DFT results

compound	symmetry	system	theory	remark	result	experimental value
hexagonal WMo3S8	#187	As substitutional on S (As(S)) (site 4 of 4), sublattice concentration 1/24	PBE	doubtful	calculated widest gap near the Fermi level 0.481 eV	-
(010)-oriented orthorhombic Cu2ClI surface	#26	t_film = 7.0 Å	PBE+D3(BJ)	doubtful: it includes the strain energy of another functional's geometry	surface energy 0.10 J/m2	-
HfSSe	-	neutral Hf vacancy in a sheet, 36-atom cell	HSE06	-	electron affinity 6.42 eV	-
Sn3PtSe8	P2/m	neutral Pt interstitial, 24-atom cell, from the pure elements	r²SCAN+D3(BJ)	-	formation energy 1.08 eV	-
PdNi3Si4	P21/m	(010) surface, 5.1 Å film	r2SCAN	doubtful: it includes the strain energy of another functional's geometry	surface energy 1.71 J/m2	-
orthorhombic Nb2MoSi6	#21	-	r2SCAN	-	density of states within about 0.4 eV of the Fermi level 0.294 states/eV per atom	-
(100)-oriented tetragonal hafnium dioxide surface	-	t_film = 19.5 Å	LDA	-	mean distance to the nearest neighbour 2.029 Å; distance between the film's outermost nuclei 18.07 Å; shortest distance between two atoms 1.990 Å	-
monoclinic Ge2SSe	#11	atomically thin sheet, 1L nanosheet	HSE06@PBE	-	ionization potential 4.82 eV	Ge2SSe (alloy, Pnma): ionisation energy 5.6 eV (XPS)
cubic Hf3ZrN4	#221	-	r2SCAN	-	lattice constant a 4.531 Å	-
hexagonal diamond Si	P63/mmc	(10-10) surface, 16.7 Å film, hydrogen-capped	GLLB-SC	-	calculated band gap 1.13 eV	bulk Si (4-layer polytype, P63/mmc): band gap 1.2 eV (optical transmission)
(10-10)-oriented delta′-niobium(III) nitride surface	#194	t_film = 10.3 Å	PBEsol	-	surface energy 2.58 J/m2	-
GaAl2As3	Imm2	-	HSE06@PBE	-	calculated band gap 2.06 eV	-
BiSb3Se2Te4	Pm	-	PBEsol	doubtful: it includes the strain energy of another functional's geometry	formation energy -0.15 eV/atom	-
Na2Ta4O11	R-3c	Li substituting for Na, 1 in 4	MACE-MPA-0 (machine-learned potential)	-	substitution energy 0.01 eV	-
BaZnPF	P4/nmm	neutral F vacancy, 32-atom cell, from the pure elements	SevenNet-l3i5 (machine-learned potential)	-	formation energy 5.15 eV	-
rhombohedral TiSSe	#160	atomically thin sheet, 3 layers thick	PBE+D3(BJ)	doubtful	ionization potential 6.10 eV	-
(0001)-oriented hexagonal Nb3Te4 surface	#176	t_film = 9.1 Å	optB88-vdW	-	work function 4.68 eV	-
cubic TiAg3	#221	Hf substitutional on Ti (Hf(Ti)), Hf doping level: 12.5%	PBEsol	-	lattice constant a 4.092 Å; mean distance from the doped site to its 12 nearest neighbours 2.904 Å; change in volume per atom 0.838 %	-
VSiC2	R3m	(11-20) surface, 9.3 Å film	PBEsol	-	mean distance to the nearest neighbour 1.864 Å; distance between the film's outermost nuclei 7.784 Å; shortest distance between two atoms 1.800 Å	-
zinc-blende CuCl	F-43m	(110) surface, 13.1 Å film	PBEsol	-	calculated band gap 1.12 eV	bulk CuCl (sphalerite, F-43m): band gap 3.4 eV (4.2 K, direct)
(11-20)-oriented rhombohedral FeNi surface	#166	t_film = 6.3 Å	PBE	-	work function 4.23 eV	-
rhombohedral VCrF6	#148	-	r2SCAN	doubtful	hole mass (harmonic mean over directions) 6.495 m_e	-
(010)-oriented orthorhombic WMo3 surface	#65	t_film = 6.7 Å	WC	doubtful	density of states within about 0.2 eV of the Fermi level 0.871 states/eV per atom	-
GaSe	-	neutral Ga vacancy in a sheet, 36-atom cell	PBEsol	-	net spin moment of the cell 0.998 μB; largest spin moment on one atom 0.017 μB	-